AcAgOTe [P4/nmm, no. 129] was studied in HSE06, where its minimum optical phonon frequency ω_min at the Γ point (imaginary modes negative) equals 45.59 cm-1.

Within PBEsol, SrYScTe4 [P2/m, no. 10] ((001) in-plane biaxial strain of +0.8%) is found to have a calculated Eg (direct) of 0.472 eV.

Within HSE06, BaCa3Se4 [Pm-3m, no. 221] is found to have a calculated band-gap energy of 2.90 eV.

Within r2SCAN, Sc2HfTe4 [Cmmm, no. 65] ((001) in-plane biaxial strain of +1%) is found to have a lattice parameter along the a axis of 8.470 Å, a b of 11.66 Å, a c of 4.041 Å, a volumetric mass density of 6.477 g/cc, an average nearest-neighbor distance of 2.920 Å and a shortest Te–neighbor distance in the first coordination shell of 2.916 Å.

Measurements on unstrained CoSi2 (Fm-3m) find a volume of 12.87 Å³/atom (diffraction). Within r²SCAN+rVV10, fluorite-type CoSi2 [Fm-3m] (+2% biaxial strain in the (111) plane) is found to have a volume per atom of 12.8 Å³ per atom.

ScTiCu4ZnAl [P4/mmm, no. 123] was studied in LAK, where its volume per atom equals 14.5 Å³ per atom.

Within HSE06, Na2LaBiTe3S [Pm, no. 6] is found to have a calculated band-gap energy of 2.05 eV.

Within PBEsol+DMFT, CNb2 [P-3m1] is found to have a maximum long-time d-shell magnetic moment in the paramagnetic phase of 0.047 Bohr magnetons, a highest instantaneous on-site magnetic moment of the d electrons of 1.682 Bohr magnetons and a m*/m_band of 1.078.

Within HSE06+D3, LiO2Cl [Cmcm, no. 63] (at p = 1 GPa) is found to have a calculated Eg (direct) of 5.285 eV.

Within MACE-MPA-0 (machine-learned potential), W2SiGe3 [C2] is found to have a formation energy per atom of 0.03 eV atom⁻¹.

Within LAK, Zr2Si2TeSe [P4mm, no. 99] ((110) in-plane biaxial strain of -2%) is found to have a calculated band-gap energy of 0.00 eV.

Within HSE06, HfCu2Zn [P4/mmm, no. 123] is found to have a calculated band-gap energy of 0.00 eV.

GaAl3SbAs3 [R3m, no. 160] (uniaxial strain ∥ [1-100]: -3.6%, transverse dimensions constant) was studied in PET-OMAD-S (machine-learned potential), where its E_strain equals 11.13 meV per atom and its σ (uniaxial, tension positive) equals -4.179 GPa.

Within r2SCAN, GaInB3As5 [Cm, no. 8] is found to have a mean nearest-neighbour (NN) distance of boron for a coordination number of 4 of 2.137 Å and a mean nearest-neighbour (NN) distance of indium for a coordination number of 4 of 2.562 Å.

wolframite-type scandium tantalate (uniaxial strain ∥ [100]: +2%, transverse dimensions constant) was studied in PET-OMat-S+D3(BJ) (machine-learned potential), where its E_strain equals 3.992 meV per atom and its σ (uniaxial, tension positive) equals 5.397 GPa.

Within mBEEF, Ag4BrCl3 [Amm2, no. 38] is found to have a calculated Eg (direct) of 1.882 eV.